Simulation summary

We ran GGA-PBEsol on KHTe [P2_1/m, No. 11] and found that its volume is 29.4 Å³/atom.

Measurements on IrO2 (P42/mnm) find a volume of 10.68 Å³/atom (diffraction). We ran SevenNet-0 (machine-learned potential) on IrO2 [P4_2/mnm, No. 136] and found that its volume is 11.0 Å³/atom.

We ran PBEsol+U on Ba2TaMnO6 [Fm-3m, No. 225] (remark: not the ground state) and found that its calculated band gap is 0.00 eV.

We ran r²SCAN on Ba2Nb2O7 [C2/m, No. 12] (under uniaxial strain of +3% in the [010] direction) and found that its longest distance from O to its first shell of neighbours is 1.931 Å and its mean transverse strain is -1.171 %.

We ran GGA-PBEsol on BaSrW2O8 [I-4, No. 82] and found that its longitudinal speed of sound in a polycrystal is 4.018 km/s, its transverse speed of sound in a polycrystal is 2.099 km/s and its elastic Debye temperature is 280.7 K.

When SrZrPd2 [P4/mmm, No. 123] (biaxially strained by -1% in the (001) plane) is calculated with r²SCAN, the lowest optical phonon at the zone centre (negative if imaginary) is 64.36 cm⁻¹.

We ran AM05 on CsBrF6 [R-3m, No. 166] and found that its calculated smallest direct gap is 4.154 eV.

When Ta2Pd3 [Fmmm, No. 69] is calculated with vdW-DF2, the volume is 17.6 Å³/atom.

We ran GGA-PBEsol on HfNb2 [Cmmm, No. 65] and found that its density of states within about 0.2 eV of the Fermi level is 1.390 states/eV per atom, its shear modulus (Hill average) is 46.15 GPa, its Young's modulus (Hill average) is 125.2 GPa, its Poisson's ratio (Hill average) is 0.357, its longitudinal speed of sound in a polycrystal is 4.395 km/s and its transverse speed of sound in a polycrystal is 2.074 km/s.

We ran vdW-DF2 on MoPt [P4/mmm, No. 123] and found that its volume is 16.7 Å³/atom.

When Ge5Si [I-4m2, No. 119] (+1.6% equibiaxial strain in (001), other strain components zero) is calculated with B3PW91 (remark: doubtful: the k-mesh, or the interpolation on it, may be too coarse), the calculated smallest direct gap is 1.051 eV.

When Sc2Si4O11 [P-1, No. 2] is calculated with rVV10, the lowest optical phonon at the zone centre (negative if imaginary) is -127.7 cm⁻¹.

When Sr2YAlAg2Se6 [Cm, No. 8] is calculated with SevenNet-l3i5 (machine-learned potential), the volume is 25.1 Å³/atom.

When Mg2YPd2 [I4/mmm, No. 139] is calculated with HSE (remark: without LO-TO splitting), the highest zone-center phonon frequency is 337 cm-1.

We ran r²SCAN on RuB [P-6m2, No. 187] and found that its resistivity from phonons at 300 K (in the basal plane) is 4.961 μΩ cm, its resistivity from phonons at 300 K (along c) is 18.42 μΩ cm, its electron-phonon coupling constant λ is 0.238 and its electrons' mean free path at 300 K is 16.74 nm.

When InAl2NP2 [I-4m2, No. 119] (under uniaxial strain of -3% in the [001] direction) is calculated with MACE-MPA-0 (machine-learned potential), the volume is 17.9 Å³/atom.

When SrPbSn2O6 [Imm2, No. 44] is calculated with GGA-PBEsol, the lowest optical phonon at the zone centre (negative if imaginary) is 51.50 cm⁻¹, the mean electronic relative permittivity is 5.372 and the long-wavelength refractive index (mean over directions) is 2.318.

We ran WC on HfZrCuZn [P4mm, No. 99] and found that its density of states within about 0.2 eV of the Fermi level is 0.985 states/eV per atom and its mean Fermi velocity is 2.313 10⁵ m/s.

We ran r2SCAN+rVV10 on CuPt7Ge2 [Cm, No. 8] and found that its volume is 15.6 Å³/atom.

When ScZn2NiB [P4/mmm, No. 123] is calculated with GGA-PBEsol, the bulk modulus is 129 GPa.

When Hf2TiS2Se4 [P3m1, No. 156] (biaxially strained by -1.5% in the (0001) plane) is calculated with rVV10 (remark: without LO-TO splitting), the highest zone-center phonon frequency is 320 cm-1.

When Heusler NbCo2Al is calculated with HSE03, the lowest optical phonon at the zone centre (negative if imaginary) is 214.3 cm⁻¹.

When Sr2AgAuO4 [C2/m] (+1% biaxial strain in the (100) plane) is calculated with r²SCAN, the energy relative to the unstrained cell is 1.282 meV/atom and the mean in-plane stress, positive in tension is 1.322 GPa.

We ran HSE on V2Al3 [P4/m, No. 83] and found that its density of states within about 0.2 eV of the Fermi level is 0.428 states/eV per atom.